Computed values

ordered PbS₀.₅Se₀.₅ (R3̄m), pressure: 0.5 GPa / GGA-PBEsol / atomic volume: 26.8 Å3/atom
ordered Cd₀.₅Zn₀.₅O (P4̄m2), [100] axis strained uniaxially by -0.75% / GGA-PBE / atomic volume: 14.5 Å3/atom
Pd2Si (P63/mmc) / GGA-PBEsol / atomic volume: 13.9 Å3/atom [observed: Pd2Si (P-62m): volume 13.94 Å³/atom (diffraction)]
Co9 Fe1 Mn1 Pt1 (P3m1) / GGA-PBEsol / atomic volume: 11.0 Å3/atom
Sc2In3AlN6 (Amm2), +1.5% uniaxial strain along [010] / PET-MAD-S 1.6 (machine-learned potential) / atomic volume: 11.6 Å3/atom
Ag2CdGeSe4 (C2) / PBE+D3(BJ) / atomic volume: 26.3 Å3/atom
Ba2 Hf4 O12 Pb1 Sr1 (I4/mmm), [100] axis strained uniaxially by -1.6% / r²SCAN / atomic volume: 14.1 Å3/atom
antiperovskite Sr₃SnO, [110] axis strained uniaxially by -1% / PBE+D3(BJ) / atomic volume: 26.7 Å3/atom
ordered NaCl₀.₈Br₀.₂ (R3̄m) / GGA-PBEsol / atomic volume: 22.9 Å3/atom
Mo1 Se4 Ta1 (P6̄m2), [112̄0] axis strained uniaxially by +1.6% / rev-vdW-DF2 / atomic volume: 21.5 Å3/atom
ordered In₀.₅Ga₀.₅N (P4̄m2) / GGA-PBEsol / atomic volume: 13.6 Å3/atom
Si4C3Ge (P-43m) / r²SCAN / atomic volume: 12.7 Å3/atom